DFT results

PET-OMAD-S (machine-learned potential) run on tetragonal intermetallic Pt₅Pd₂Zn in I4/mmm, No. 139, +1.2% biaxial strain in the (100) plane finished: volume = 14.7 Å³/atom
PET-OMAD-S (machine-learned potential) run on monoclinic As₂Te₅ in C2/m, No. 12 (remark: doubtful: it includes the strain energy of another functional's geometry) finished: energy of formation = 0.06 eV/atom
HSEsol run on tetragonal niobium cobalt selenide (NbCoSe₂) in P-4m2, No. 115, +3.6% biaxial strain in the (001) plane, other dimensions held finished: largest spin moment on one atom = 1.900 μB
PBEsol run on tetragonal intermetallic VNb₅Sn₂ in P-4m2, No. 115, +1.6% biaxial strain in the (100) plane (remark: doubtful: the cells may differ in a second way, such as a distortion that only some of them made, so their differences needn't come from the stated change) finished: density of states within about 0.2 eV of the Fermi level = 1.295 states/eV per atom, energy relative to the unstrained cell = 4.728 meV/atom, mean in-plane stress, positive in tension = 4.073 GPa
MS2 run on monoclinic tin tungsten oxide (SnWO₅) in C2, No. 5, +3% uniaxial strain along [010], other dimensions held finished: calculated band gap = 2.58 eV
LAK run on tetragonal lutetium manganese germanide (LuMn₂Ge₂) in I4/mmm, No. 139 finished: density of states within about 0.2 eV of the Fermi level = 0.513 states/eV per atom, spin polarisation near the Fermi level = -44.96 %, largest spin moment on one atom = 3.717 μB; vs observed: ordered moment 2.32 μB (polycrystal, for Mn, 2 K, neutron powder diffraction)
WC run on monoclinic indium tin fluoride (In₂SnF₆) in C2/m, No. 12 finished: volume = 18.2 Å³/atom
BEEF-vdW run on orthorhombic carbon dioxide (CO₂) in Pbcn, No. 60 finished: energy relative to the Cmce structure = 4.96 meV/atom
PBEsol+D3(BJ) run on trigonal ordered Mg₀.₅Cd₀.₅S in P3m1, No. 156 finished: mean electron mass = 0.18 m_e
HSE06 run on orthorhombic hafnium aluminum carbide (Hf₃AlC) in Cmcm, No. 63 finished: density of states within about 0.2 eV of the Fermi level = 0.396 states/eV per atom
PET-MAD-S 1.6 (machine-learned potential) run on tetragonal intermetallic CaCdGa₃ in I-4m2, No. 119 finished: shear modulus (Hill average) = 28.55 GPa, Young's modulus (Hill average) = 73.02 GPa, elastic constant C11 = 90.67 GPa, elastic constant C12 = 33.03 GPa, elastic constant C13 = 34.20 GPa, elastic constant C33 = 113.8 GPa
HSE06 run on hexagonal tantalum cobalt boride (TaCo₃B₂) in P6/mmm, No. 191 finished: volume = 9.5 Å³/atom